orthorhombic ordered Ge0.5Si0.5O2 (space group No. 47), boron-on-germanium substitution (site 2 of 2), 1 in 6 by PBE+D3(BJ) (remark: doubtful) => net spin moment of the cell 0.228 μB, largest spin moment on one atom 0.034 μB
C38-type manganese aluminum germanide, (100) facet, 7.7 Å film by rVV10 => work function 4.65 eV
zincblende Si0.5Sn0.5, (110) facet, 6.4 Å film, hydrogen-capped by DFT (PBE) => ionization energy 4.74 eV
FeAl (space group Pm-3m), neutral Al-on-Fe antisite, 32-atom cell by DFT (PBE) => density of states within about 0.4 eV of the Fermi level 0.992 states/eV per atom, spin polarisation near the Fermi level -56.19 %, net spin moment of the cell 8.665 μB, largest spin moment on one atom 1.300 μB
cubic ordered Mg0.25Cd0.75O (space group No. 221) by DFT (PBEsol) (remark: doubtful) => shear modulus (Hill average) 59.79 GPa, Young's modulus (Hill average) 157.2 GPa, Poisson's ratio (Hill average) 0.315, longitudinal speed of sound in a polycrystal 5.570 km/s, transverse speed of sound in a polycrystal 2.897 km/s, elastic Debye temperature 417.0 K
antifluorite potassium chloroplatinate (space group No. 225) by HSE06@PBE => calculated widest gap near the Fermi level 3.194 eV, calculated gap between filled and empty levels 3.194 eV
low quartz (silicon dioxide), aluminum-on-silicon substitution, 1 in 9 by PW91 => calculated widest gap near the Fermi level 5.679 eV, calculated gap between filled and empty levels 0.000 eV; vs observed: undoped SiO2 (hexagonal, P3121): band gap = 8.9 eV (direct)
monoclinic CrLi2O3 (space group No. 15), (001) facet, 4.7 Å film by PBE+U (remark: doubtful: it includes the strain energy of another functional's geometry) => surface energy 1.03 J/m²
3C-silicon carbide (space group No. 216) by DFT (PBE) => volume 10.6 Å³ per atom; vs observed: volume = 10.35 Å³/atom (diffraction)
orthorhombic AlGaInP3 (space group No. 44) by DFT (PBEsol) => lattice constant a 3.947 Å, lattice constant b 3.955 Å, lattice constant c 16.82 Å
monoclinic AlCl3 (aluminum trichloride) (space group No. 12), two-dimensional structure, 3 layers by HSE06 hybrid DFT => calculated band gap 6.69 eV
trigonal ordered InSe0.75S0.25 (space group No. 156), neutral interstitial selenium, 32-atom cell, from the pure elements by MACE-MPA-0+D3(BJ) (machine-learned potential) => formation energy 1.56 eV